Computed values

We ran DFT-PBEsol on Hf2ZrTiN4 (space group Cm) (-1.5% biaxial strain in the (010) plane) and found that its volume is 10.8 Å³/atom.
When TaNbO5 (space group #25) (biaxially strained by -2% in the (100) plane) is calculated with SevenNet-0 (machine-learned potential), the volume is 14.1 Å³/atom.
When Cd5HgSe6 (space group #8) ([100] axis strained uniaxially by -2.4%) is calculated with Stillinger-Weber (force field), the energy relative to the unstrained cell is 3.827 meV/atom and the uniaxial stress, positive in tension is -1.834 GPa.
When a sheet of VWSe4 (with the lattice vectors of MoWSe4) is calculated with WC (remark: doubtful), the spin polarisation near the Fermi level is -18.92 %.
When Cs2O (space group P63/mmc) is calculated with DFT-PBE, the volume is 32.3 Å³/atom. In experiments on Cs2O (R-3m), the volume is 33.10 Å³/atom (diffraction).
When In2PAs (space group P-4m2) (+1% biaxial strain in the (001) plane) is calculated with CHGNet 0.3.0 (machine-learned potential), the energy relative to the unstrained cell is 0.502 meV/atom and the mean in-plane stress, positive in tension is 0.274 GPa.
We ran SevenNet-0 (machine-learned potential) on Na2MnZnSb2 (space group P-4m2) and found that its shear modulus (Hill average) is 7.18 GPa and its Young's modulus (Hill average) is 19.54 GPa.
We ran DFT-PBE on GeSi3O8 (space group #5) (biaxially strained by -1% in the (001) plane) (remark: doubtful) and found that its hole mass (harmonic mean over directions) is 2.463 m_e.
We ran SCAN on Si4GeSn3 (space group #8) (-4.5% (001) biaxial strain, out-of-plane dimension fixed) and found that its density of states within about 0.2 eV of the Fermi level is 0.161 states/eV per atom.
We ran DFT-PBE on CoNiPBr (space group P3m1) (remark: doubtful) and found that its density of states within about 0.2 eV of the Fermi level is 0.503 states/eV per atom and its spin polarisation near the Fermi level is -19.17 %.
When TaNbV2O10 (space group #38) (biaxially strained by +2% in the (001) plane) is calculated with DFT-PBE (remark: doubtful), the electron effective mass is 1.22 m_e.
We ran PBE+D3(BJ) on Na2Sb2TeSe3 (space group #6) and found that its calculated band gap is 0.78 eV.
When α-NaH2N (space group Fddd) is calculated with mBJ, the electron effective mass is 0.62 m_e.
We ran rev-vdW-DF2 on Sr3P2As4Cl4 (space group P3m1) (remark: doubtful) and found that its density of states within about 0.4 eV of the Fermi level is 0.431 states/eV per atom.
We ran SCAN on NiAs-type chromium antimonide (FM spin arrangement) and found that its magnetic moment is 1.51 μB/atom.
We ran MACE-MPA-0 (machine-learned potential) on Ga2ScInN4 (space group P2/m) and found that its formation energy is -0.40 eV/atom.